Calculated properties

Experimentally, TeO2 (P41212) has a highest zone-centre phonon of 786 cm⁻¹ (at 85 K, by Raman scattering, on a single crystal). Calculations on paratellurite (TeO2) with r2SCAN+D3(BJ) (remark: without LO-TO splitting) yield a highest Γ-point phonon frequency of 779 cm-1.

With r²SCAN, we obtain for trigonal SrCdS2O8 (P-3m1) (remark: without LO-TO splitting) a highest Γ-point phonon frequency of 1196 cm-1.

With PET-MAD-S 1.6+D3(BJ) (machine-learned potential), we obtain for rhombohedral LaHBr2 (R3m) (remark: without LO-TO splitting) a highest Γ-point phonon frequency of 928 cm-1.

Calculations on rhombohedral VSe2 (R3m) (at 1 gigapascals) with rVV10 (remark: without LO-TO splitting) yield a highest Γ-point phonon frequency of 318 cm-1.

Calculations on cubic ScCuPb (F-43m) with PET-MAD-S 1.6 (machine-learned potential) (remark: without LO-TO splitting) yield a highest Γ-point phonon frequency of 208 cm-1.

With r²SCAN, we obtain for BaSr2S3 (P-3m1) (remark: without LO-TO splitting) a highest Γ-point phonon frequency of 259 cm-1.

Calculations on orthorhombic CaYIr2Ga (Imm2) (+3% [001]/[100] shear strain) with GGA-PBEsol (remark: without LO-TO splitting) yield a highest Γ-point phonon frequency of 235 cm-1.

Calculations on CaMg (Pm-3m) with HSE (remark: without LO-TO splitting) yield a highest Γ-point phonon frequency of 201 cm-1.